Q: What does DFT-r2SCAN give for rhombohedral CaMg2V2O8 (calcium magnesium vanadium oxide) [R3m]?
A: The photon energy at which the absorption coefficient reaches 10 μm⁻¹ is 3.818 eV, the optical reflectivity at a wavelength of 589 nm is 14.09 %, the index of refraction n for 589 nm light is 2.202, the extinction coefficient at 589 nm is 0.000, the index of refraction n for 193 nm light is 2.036 and the extinction coefficient at 193 nm is 1.184.

Task: estimate the MACE-MPA-0 (machine-learned potential) result for a tin-on-silicon substitution (Sn(Si)) in tetragonal Co2CaSiGe [I4mm] (on 1 of 5 sublattice sites).
Answer: energy of substitution 1.26 eV

Task: estimate the PBEsol+DMFT result for trigonal Ba3Fe2ZnO9 (barium iron zinc oxide) [P-3m1].
Answer: largest local d moment surviving at long times in the paramagnet 2.998 μB and largest instantaneous d-electron local moment 3.255 μB

Task: estimate the DFT-HSE06 result for a neutral I-on-Br antisite in Na3BrI2 [Immm] (30-atom cell).
Answer: calculated largest spacing between adjacent energy levels near the Fermi level 4.686 eV and calculated occupied-unoccupied gap 4.686 eV

Q: What does DFT-r2SCAN give for a zinc-on-tantalum substitution (Zn(Ta)) (site 1 of 2) in triclinic BiTaO4 (bismuth tantalate) [P-1] (on 1 of 4 sublattice sites)?
A: The total spin moment per cell is 1 μB and the largest local magnetic moment (spin contribution) is 0.190 μB.

Task: estimate the DFT-PBEsol result for KEuPdO3 [C2/m].
Answer: formation energy -1.82 eV per atom

Q: What does mBEEF give for a neutral yttrium antisite on the lanthanum site (Y(La)) (site 3 of 3) in trigonal intermetallic La7YCo3 [P3] (supercell size: 33 atoms)?
A: The mean density of states in a window of roughly ±0.4 eV centred on E_F is 1.098 states/eV per atom.

Q: What does vdW-DF-cx give for RhPt2ZnO6 [Cmmm]?
A: The mean density of states in a window of roughly ±0.4 eV centred on E_F is 0.344 states/eV per atom and the degree of spin polarisation around E_F is -9.95 %.

Q: What does DFT-r2SCAN give for La6Hf2Sc [Immm]?
A: The density is 7.301 g/cc, the mean distance to the closest neighbouring atom is 3.380 Å, the lattice constant a is 4.965 Å, the lattice constant b is 10.61 Å, the cell parameter along the c axis is 10.67 Å and the average bond length from Sc to its 12 closest atoms is 3.581 Å.

Q: What does r2SCAN+D3(BJ) give for Br substituting for S (next to 3 Pt) in Sn2Pt3S2Se8 [P3m1] (1 in 6)?
A: The mean density of states in a window of roughly ±0.4 eV centred on E_F is 0.200 states/eV per atom.

Q: What does DFT (LDA) give for orthorhombic MnZnSnO4 (manganese zinc tin oxide) [Imma]?
A: The mean density of states in a window of roughly ±0.4 eV centred on E_F is 0.202 states/eV per atom and the largest local magnetic moment (spin contribution) is 4.235 μB.

Task: estimate the N12-SX result for tetragonal SrSiAs2 [I-42d].
Answer: electron effective mass 0.38 mₑ

Q: What does DFT (LDA) give for the neutral arsenic vacancy (V(As)) (8-fold site) in orthorhombic K7TaAs4 (potassium tantalum arsenide) [Pmn2_1] (24-atom supercell, elemental reference states) (remark: doubtful: it includes the strain energy of another functional's geometry)?
A: The E_f is 3.56 eV.

Q: What does GAM give for orthorhombic intermetallic Ta4Ni3 [Cmmm]?
A: The mean density of states in a window of roughly ±0.4 eV centred on E_F is 0.956 states/eV per atom.

Q: What does DFT (LDA) give for a (100) slab of orthorhombic Mg5Sb (magnesium antimonide) [Cmmm] (film 6.6 angstroms in thickness) (remark: doubtful: it includes the strain energy of another functional's geometry)?
A: The E_surf is 0.79 J/m^2.

Task: estimate the optB86b-vdW result for a (010) surface slab of IrAsTe (~12 Å thick, outermost Te replaced by Se).
Answer: calculated E_g (direct) 0.841 eV

Q: What does DFT-r2SCAN give for a selenium-on-tellurium substitution (Se(Te)) (site 3 of 4) in trigonal Hg5CdS2Te4 [P3m1] (on 1 of 12 sublattice sites)?
A: The lattice constant a is 4.484 Å, the cell parameter along the c axis is 21.97 Å, the average bond length at the dopant site (4 nearest neighbors) is 2.680 Å and the change in average atomic volume is -1.094 %.

Task: estimate the MACE-MPA-0 (machine-learned potential) result for rhombohedral MgBaSe2O8 [R-3].
Answer: formation energy -1.69 eV per atom

Task: estimate the N12-SX result for kesterite Cu2ZnSnSe4 [I-4] (remark: doubtful).
Answer: calculated largest spacing between adjacent energy levels near the Fermi level 0.765 eV
When it is measured, the band gap is 0.93 eV (tetragonal (kesterite or stannite), 300 K, spectroscopic ellipsometry).

Q: What does HSEsol give for tetragonal ordered Sr0.5Ca0.5Co2N2 [I422]?
A: The cell volume per atom is 13.8 A^3/atom.

Task: estimate the DFT (LDA) result for a (10-11) slab of hexagonal LaMn6Sn4Ge2 (lanthanum manganese tin germanide) [P6/mmm] (film 4.1 angstroms in thickness).
Answer: net spin moment 1.47 μ_B/atom

Task: estimate the SevenNet-l3i5 (machine-learned potential) result for the neutral gallium vacancy (V(Ga)) (site 2 of 3) in tetragonal intermetallic Mg2PdGa8 [P4/mmm] (33-atom supercell, elemental reference states).
Answer: E_f 0.13 eV

Task: estimate the rSCAN result for BaPbCa2SbBiS [I4mm].
Answer: hole eff. mass (directional harmonic avg.) 0.305 mₑ

Task: estimate the DFT-r2SCAN result for Nb substituting for V in CaV2O5 [Pmmn] (12.5% Nb) (remark: not the ground state).
Answer: total spin moment per cell 8 μB and largest local magnetic moment (spin contribution) 0.923 μB